## orthorhombic Al2CuIr (Cmme), (110) slab, 10.8-Å-thick slab
DFT-r2SCAN results
surface energy: 1.76 J m-2

## cubic Ge3N4 (I-43d), Bi_Ge center, x_Bi = 16.7%
DFT-PBEsol results
a-axis length: 7.041 Å
avg. dopant–NN distance (4 neighbors): 2.131 Å
relative variation of the volume per atom: 9.191 %

## rhombohedral CsLuS2 (R-3m)
DFT-PBEsol results
computed band gap: 1.84 eV

## trigonal CHfN2Ti2 (P-3m1), W_Ti center, 1 in every 8 substituted
DFT-PBE results
density of states N(E) averaged over approximately E_F ± 0.4 eV: 0.312 states/eV per atom

## trigonal AlAs3GaIn (P3m1)
DFT-PBEsol results
a-axis length: 4.114 Å
c-axis lattice parameter: 10.08 Å
ρ_calc: 4.904 g/cm³
mean NN distance: 2.483 Å
shortest nearest-neighbor distance: 2.454 Å

## B2 RuTi (Pm-3m), (110) surface, 17.2 Å film
DFT-PBEsol results
surface energy: 2.83 J m-2

## monoclinic Al5GaN6 (Cm), neutral V_N center (site 4 of 6), 24-atom supercell, referenced to the pure elements
revPBE+D3(BJ) results
remark: doubtful: it includes the strain energy of another functional's geometry
E_f: 4.70 eV

## rhombohedral CdCl2 (R-3m)
HSE06@PBE results
computed band gap: 4.77 eV
lab value: band gap 6.4 eV (single crystal, near-normal-incidence reflectance)